Formula	Space group	Case	Method	Remark	Volume [Å³ per atom]	expt.
MgRuCo2C	P4/mmm, no. 123	(001) biaxial strain, ε = -1.5%	DFT (r2SCAN)	doubtful	11.3	-
Ni3Ag6InSb	Cm, no. 8	under uniaxial strain of +0.5% in the [010] direction	hybrid DFT (HSE06)	-	16.4	-
Cd6S5Se	R3m, no. 160	-	DFT (r2SCAN)	-	26.0	-
CoCu2Al4	C2/m, no. 12	(001) biaxial strain, ε = +1%	DFT (PBEsol)	-	13.3	-
niobium hemicarbide (Nb2C)	Pnma, no. 62	-	GAM	-	13.8	-
GaB3N4	Imm2, no. 44	-	rev-vdW-DF2	-	10.5	-
Ru3Ni	P4/mmm, no. 123	-	DFT (r2SCAN)	-	12.9	-
PdSn3P4	Pc, no. 7	-	DFT (r2SCAN)	-	24.3	-
C14H14N4S6	P-1, no. 2	-	r2SCAN+D3(BJ)	-	11.4	-
wurtzite ZnTe	P63mc	+2% uniaxial strain along [11-20]	hybrid DFT (HSE06)	-	29.3	unstrained ZnTe (P63mc): volume = 27.59 Å³/atom (diffraction)
Nb3S	Pm-3n, no. 223	-	PET-OMAD-S (machine-learned potential)	-	15.7	-
AuCuBr6	R-3, no. 148	(0001) biaxial strain, ε = -3%	DFT (r2SCAN)	-	26.0	-
Ag3AuS2	R32, no. 155	-	DFT (LDA)	-	21.8	Ag3AuS2 (P4132): volume = 19.13 Å³/atom (diffraction)
AuCuIn2Bi4	P3m1, no. 156	(0001) biaxial strain, ε = +1%	PET-OMat-S (machine-learned potential)	-	28.7	-
TiAg3	Fm-3m	-	DFT (r2SCAN)	-	16.9	-
Pb3CdSe4	I4/mmm	-	SG4	-	26.8	-
AuCuNiSn	Ama2, no. 40	-	DFT (r2SCAN)	-	15.1	-
LaAu7O12	Im-3, no. 204	-	DFT (PBEsol)	-	12.5	-
La2ScAlO6	C2/m	-	CAM-B3LYP	-	12.1	-
MoWC2	P-6m2, no. 187	-	DFT (PBEsol)	-	10.2	-
Pb2ZnO2Cl2	C2/m	-1.5% biaxial strain in the (001) plane	r2SCAN+rVV10	-	19.5	-
Hf2MnCo3	R-3m, no. 166	-	DFT (LDA)	-	12.8	-
CaPd4O8	R-3m, no. 166	-	DFT (PBEsol)	-	13.9	-
La3Au3Bi4	I-43d, no. 220	-	DFT (PBEsol)	-	27.0	-
Ca2MnO3	Immm, no. 71	-	PET-OMat-S (machine-learned potential)	-	13.2	-
Hf2ZnO	Cmcm, no. 63	-	SevenNet-l3i5 (machine-learned potential)	doubtful: it relaxed to a cell whose proportions differ from the given one's by over 8%	15.3	-
GaBi	I4/m	at 4 GPa	PET-OMat-S (machine-learned potential)	-	25.0	-
Pb4SnS3Se2	I4/mmm, no. 139	under uniaxial strain of +2% in the [110] direction	PET-MAD-S 1.6 (machine-learned potential)	-	28.0	-
C16H8N2	P-1, no. 2	-	HSE06+D3	-	10.5	volume = 10.40 Å³/atom (293 K, diffraction)
B1 zinc monoxide	-	under uniaxial strain of -1.5% in the [001] direction	DFT (PBEsol)	-	9.7	unstrained ZnO (P63mc): volume = 11.80 Å³/atom (diffraction)
Ca3V2O7	I4/mmm, no. 139	-	CHGNet 0.3.0 (machine-learned potential)	-	12.0	-
MgGaSiN3	Cc, no. 9	(001) biaxial strain, ε = +2%	DFT (PBEsol)	-	11.2	-